We ran r2SCAN meta-GGA on Y6WO12 (R-3) and found that its theoretical Eg is 3.49 eV.

We ran r2SCAN+rVV10 on C8H8BiCl3N4 (P-1) and found that its theoretical Eg is 2.72 eV.

When NbO2Cl (Pnma) is calculated with r2SCAN+rVV10, the theoretical Eg is 2.62 eV.

When a random mixed crystal of BP1−xAsx (x = 0.754) (F-43m) is calculated with HSE06 hybrid DFT, the theoretical Eg is 1.83 eV.

When Ba2YbReO6 (Fm-3m) is calculated with r2SCAN meta-GGA, the theoretical Eg is 0.00 eV.

We ran r2SCAN+rVV10 on CuPS3 (R-3) and found that its theoretical Eg is 0.00 eV. Experiment gives CuPS3 (P42/mnm) a band gap of 2.2 eV (298 K, UV-vis diffuse reflectance).

When a random mixed crystal of Cu2ZnSn0.75Ge0.25S4 (Pmn2_1) is calculated with HSE06 hybrid DFT, the theoretical Eg is 1.34 eV.

We ran r2SCAN+rVV10 on YbBi2 (Cmcm) and found that its theoretical Eg is 0.00 eV.